Calculated properties

Within DFT-PBEsol, La3ScAl2O9 in P4/mmm is found to have an electron effective mass m* of 0.57 m₀.

LiCaN in Pnma (-2% biaxial strain in the (001) plane) was studied in DFT-PBEsol, where its lattice parameter along the a axis equals 8.245 Å, its lattice parameter b equals 3.557 Å, its lattice parameter c equals 5.570 Å, its crystallographic density Dx equals 2.481 g cm⁻³, its avg. NN distance rNN equals 2.152 Å and its minimum first-shell distance around Li equals 2.028 Å. Experiment gives LiCaN (Pnma) a = 8.471, b = 3.676, c = 5.537 Å (single crystal, single-crystal diffraction, on the paper's own axes).

Within DFT-PBEsol, ordered Al0.5Ga0.5P in P-4m2 (-2% biaxial strain in the (001) plane) is found to have an average volume per atom of 19.8 Å^3/atom.

ordered Sc0.5Ga0.5N in P3m1 was studied in LDA (VWN), where its mh* (harmonic average over directions) equals 2.508 m₀.

Within SevenNet-l3i5 (machine-learned potential), PbAl2B2O7 in R32 is found to have a G_Hill of 29.33 GPa, a modulus of elasticity (Hill average) of 79.77 GPa, a C11 of 172.3 GPa, a C12 of 60.71 GPa, a C13 of 64.94 GPa and a C33 of 133.6 GPa.

Within DFT-PBE, ordered Hf0.5Ti0.5Te2 in P-3m1 (remark: doubtful: it includes the strain energy of another functional's geometry) is found to have an E_form of -0.75 eV per atom.

Within DFT-PBEsol, Cd3F2Br2Cl2 in Fmmm (+2% uniaxial strain along [010], other dimensions held) is found to have an avg. NN distance rNN of 2.367 Å, a minimum first-shell distance around F of 2.116 Å and a d_max from F to its first coordination shell of 2.116 Å.

AgSe in C2/c was studied in SCAN, where its density of states within about 0.4 eV of the Fermi energy equals 0.391 states/eV per atom.

Within DFT-r2SCAN, B3N2P in Imm2 (+0.8% uniaxial strain along [100]) is found to have an E(ε) − E(0) of 0.763 meV per atom and a uniaxial stress (tension positive) of 4.381 GPa.

Within MACE-MPA-0 (machine-learned potential), ordered Zr0.5Ti0.5S2 in P-3m1 (remark: doubtful: it includes the strain energy of another functional's geometry) is found to have an E_form of -1.34 eV per atom.

WTi2VO8 in C222 (+1.2% uniaxial strain along [010]) was studied in SevenNet-0 (machine-learned potential) (remark: doubtful: it relaxed to a cell whose proportions differ from the given one's by over 8%), where its E(ε) − E(0) equals 0.511 meV per atom and its uniaxial stress (tension positive) equals 1.120 GPa.

InAlPSb in P3m1 was studied in DFT (LDA), where its E_form equals -0.21 eV per atom.

Within DFT-r2SCAN, CsLi2Cl3 in Cmcm is found to have a crystallographic density Dx of 2.626 g cm⁻³, an avg. NN distance rNN of 2.523 Å, a lattice parameter along the a axis of 9.602 Å, a lattice parameter b of 11.57 Å, a lattice parameter c of 5.765 Å and a ⟨d⟩ from the Li site to its 6 NNs of 2.517 Å.

Y2CoGa8 in P4/mmm (-2% uniaxial strain along [001]) was studied in DFT-PBE, where its ⟨ε⊥⟩ equals 0.540 %.

Within DFT-PBEsol, rock-salt AgCl in Fm-3m (at 2 GPa) is found to have an average volume per atom of 19.6 Å^3/atom. When AgCl (Fm-3m) at ambient pressure is measured, the volume is 21.33 Å³/atom (diffraction).

Within DFT-r2SCAN, NaLiMg2F6 in Amm2 (-2% biaxial strain in the (100) plane) is found to have a lattice parameter along the a axis of 7.320 Å, a lattice parameter b of 2.879 Å, a lattice parameter c of 9.409 Å, a crystallographic density Dx of 3.224 g cm⁻³, an avg. NN distance rNN of 1.988 Å and a minimum first-shell distance around Li of 1.969 Å.

Within DFT-PBEsol, Lu2Sc2Si3 in P-6m2 (at 2 GPa) is found to have a density of states within about 0.2 eV of the Fermi energy of 0.714 states/eV per atom.

TiTaWAl9 in Fmm2 was studied in revTPSS, where its computed energy gap equals 0.00 eV.

Within DFT-PBEsol, Al4PAsSb2 in Cm is found to have a computed energy gap of 0.39 eV.

Within PBE+D3(BJ), Al3PAsSb in Cm is found to have an average volume per atom of 23.8 Å^3/atom.

ordered Ga0.5In0.5N in R-3m was studied in WC, where its electron effective mass m* equals 0.28 m₀.

Within DFT-HSE06, defect chalcopyrite CdIn2Te4 in I-4 (+1.6% uniaxial strain along [001]) is found to have a computed energy gap of 1.52 eV. Experiment gives unstrained CdIn2Te4 (I-4) a band gap of 1.26 eV.

CuInSn2O6 in Pmm2 was studied in DFT-PBEsol, where its net magnetization equals 0.02 μB/atom.

Within WC, Zr2TiNiSi4 in Pm is found to have a density of states within about 0.2 eV of the Fermi energy of 0.500 states/eV per atom.

AuBi4 in Ccce (on the lattice of AuSn4) was studied in LDA (VWN) (remark: doubtful), where its density of states within about 0.2 eV of the Fermi energy equals 0.493 states/eV per atom.

KSc3VP4 in P-43m (-2.4% biaxial strain in the (001) plane) was studied in DFT-PBEsol, where its density of states within about 0.2 eV of the Fermi energy equals 1.048 states/eV per atom, its E(ε) − E(0) equals 5.525 meV per atom and its avg. in-plane stress (+ = tension) equals -1.456 GPa.

Li2W2O7 in P-1 (-1% biaxial strain in the (001) plane) was studied in optB88-vdW, where its average volume per atom equals 12.3 Å^3/atom. In experiments on unstrained Li2W2O7 (P-1), the volume is 12.26 Å³/atom (diffraction).

In2GaPAs2 in Cm (-1% biaxial strain in the (001) plane) was studied in DFT (LDA), where its average volume per atom equals 24.5 Å^3/atom.

rock-salt hafnium nitride in Fm-3m was studied in DFT-r2SCAN, where its average volume per atom equals 11.5 Å^3/atom. In experiments on it, the volume is 11.53 Å³/atom (diffraction).

Y2Al3N5 in Immm was studied in DFT-PBE, where its average volume per atom equals 11.4 Å^3/atom.

Within optB88-vdW, BaSrHf2O6 in P4/mmm is found to have a computed energy gap of 3.75 eV.

Within DFT-PBEsol, In3GaO6 in R3 (-0.8% biaxial strain in the (10-10) plane) is found to have an E(ε) − E(0) of 1.389 meV per atom and an avg. in-plane stress (+ = tension) of -2.070 GPa.